Simulation summary

formula & space group & lab value & method & theoretical band gap [eV] \\
\hline
tetragonal Sr3CrRh2O9 & P4/mmm & - & DFT (r2SCAN) & 0.00 \\
orthorhombic VOF2·H2O & Imm2 & - & r2SCAN+rVV10 & 1.88 \\
triclinic KHSeO3 & P-1 & - & GW (G₀W₀@r2SCAN) & 7.20 \\
Fe2Se5 & Cmm2 & - & DFT (r2SCAN) & 0.00 \\
triclinic Lu4BiO4Br & P-1 & - & hybrid DFT (HSE06) & 1.80 \\
tetragonal RbAgF2 & I4/mcm & - & DFT (r2SCAN) & 1.32 \\
cubic MgZnSi & F-43m & - & hybrid DFT (HSE06) & 0.00 \\
tetragonal LiBF4 & I4_1/a & - & DD-RSH-CAM & 16.47 \\
hexagonal LaNi3P2 & P6/mmm & - & DFT (r2SCAN) & 0.00 \\
tetragonal Rb2Ag3InTe4 & P4_2/mcm & - & hybrid DFT (HSE06) & 1.36 \\
orthorhombic Sr7Co2O10 & Imm2 & - & DFT (r2SCAN) & 0.00 \\
trigonal Li2NiS2 & P-3m1 & - & r2SCAN+rVV10 & 1.70 \\
tetragonal Lu4Ru4Ir3As6 & I4/mmm & - & DFT (PBE) & 0.00 \\
rhombohedral Ti8Rh & R-3 & - & DFT (PBE) & 0.00 \\
monoclinic ordered Cd0.5Zn0.5Cl2 & Pc & - & r2SCAN+rVV10 & 4.01 \\
AlP & Pbca & AlP (F-43m): band gap = 2.5 eV & r2SCANh & 2.88 \\
monoclinic MnFe3Al2 & C2/m & - & DFT (r2SCAN) & 0.00 \\
monoclinic Be2(PO4)F & C2/c & - & DFT (r2SCAN) & 6.85 \\
rhombohedral LuSc3O6 & R3 & - & DFT (r2SCAN) & 4.82 \\
trigonal MgB2H2 & P-3m1 & - & DFT (PBE) & 0.41 \\
rhombohedral CsCN & R3m & - & hybrid DFT (HSE06) & 6.24 \\
tetragonal LaMgSb & I4/mmm & - & DFT (PBE) & 0.00 \\
VMoRe2 & Fm-3m & - & DFT (r2SCAN) & 0.00 \\
tetragonal Cs2HgPdI6 & I4/mmm & - & HSEsol & 1.76 \\
NaYb2F5 & Pbam & - & hybrid DFT (HSE06) & 2.65 \\
rhombohedral Hf7B4N5 & R-3m & - & DFT (PBE) & 0.00 \\
KNaAg2(CO3)2 & Cm & - & DFT (r2SCAN) & 1.86 \\
orthorhombic Li7Ce2Co2 & Cmmm & - & DFT (r2SCAN) & 0.00 \\
Mg4Sb2S & R3m & - & hybrid DFT (HSE06) & 1.01 \\
trigonal NaMgGaH6 & P-31c & - & DFT (r2SCAN) & 2.44 \\
orthorhombic CsAuTe & Pmma & - & an optimally tuned hybrid with spin-orbit coupling & 2.19 \\
tetragonal BaTiN2 & I-42d & - & HSEsol & 2.68 \\